First-principles data

| compound | symmetry | system | method | remark | E$_{f}$ [eV per atom] | experimental value |
|---|---|---|---|---|---|---|
| ScZnIn$_{2}$ | Cmcm, No. 63 | - | DFT (LDA) | doubtful: it includes the strain energy of another functional's geometry | -0.32 | - |
| ZnGaSnSb$_{3}$ | Imm2, No. 44 | - | DFT-r2SCAN | doubtful: it includes the strain energy of another functional's geometry | -0.12 | - |
| RbNaMg$_{2}$P$_{2}$ | P4mm, No. 99 | - | DFT-HSE06 | - | -0.68 | - |
| Pt4Te3Se5 | Pm | - | PET-OMAD-S (machine-learned potential) | - | -0.34 | - |
| YCuMnTe$_{3}$ | Cmcm, No. 63 | - | DFT (LDA) | doubtful: it includes the strain energy of another functional's geometry | -0.54 | - |
| BaCa$_{3}$Sn$_{2}$Sb$_{4}$ | C2, No. 5 | - | DFT (LDA) | doubtful: it includes the strain energy of another functional's geometry | -0.79 | - |
| Bi$_{2}$Se$_{3}$ | R-3c, No. 167 | - | DFT-PBEsol | - | -0.30 | Bi2Se3 (R-3m): formation enthalpy = -139 kJ/mol (at 298 K, by electromotive force measurements) |
| Ba$_{2}$Ir$_{3}$O$_{8}$ | C2/m, No. 12 | - | r2SCAN+D3(BJ)-ATM | doubtful: it includes the strain energy of another functional's geometry | -1.60 | - |
| ZrSnS$_{2}$Se$_{2}$ | C2/m, No. 12 | nanosheet, 1 layer | DFT (LDA) | doubtful: it includes the strain energy of another functional's geometry | -0.86 | - |
| CsAsH | C2/m, No. 12 | - | PET-OMAD-S (machine-learned potential) | - | -0.32 | - |
| Zr$_{5}$ZnPb$_{3}$ | P6$_{3}$/mcm, No. 193 | - | PET-MAD-S 1.6 (machine-learned potential) | - | -0.45 | - |
| BaIn$_{2}$Te$_{4}$ | P4/nbm, No. 125 | - | r2SCAN+D3(BJ)-ATM | - | -0.97 | - |